Ga3ZnTh2 [Fmmm, #69] / DFT (PBEsol) / ΔEf: -0.58 eV per atom
Ga2V3O8 [Cmce] / DFT (r2SCAN) / ΔEf: -2.41 eV per atom
Mg8Be(AsO3)(As2O7)3(AsO4)·8H2O [P1, #1], NM calculation / DFT (r2SCAN) / ΔEf: -1.71 eV per atom
Sc24Ge8N16F [P-6m2, #187], NM calculation / DFT (r2SCAN) / ΔEf: -1.71 eV per atom
Y5Sn3 [P63/mcm], no spin / r2SCAN+rVV10 / ΔEf: -0.90 eV per atom [experiment: Y5Sn3 (P63/mcm): formation enthalpy = -582.4 kJ/mol (calorimetry)]
Pd5Se [C2/m, #12] / DFT (r2SCAN) / ΔEf: -0.10 eV per atom
Mg2Sc2Y [I4/mmm, #139] / DFT (PBEsol) / ΔEf: -0.03 eV per atom
BiGa2Sb [I-42d, #122] / DFT (PBEsol) / ΔEf: -0.03 eV per atom
ZnK2Cl2F2 [I4/mmm, #139] / r2SCAN+rVV10 / ΔEf: -2.46 eV per atom
Cu12CO16P3 [P3m1, #156] / DFT (r2SCAN) / ΔEf: -1.11 eV per atom
Ti2Ir6B [Fm-3m] / DFT (r2SCAN) / ΔEf: -0.76 eV per atom
Gd2AgSi3 [Fddd] / r2SCAN+rVV10 / ΔEf: -0.68 eV per atom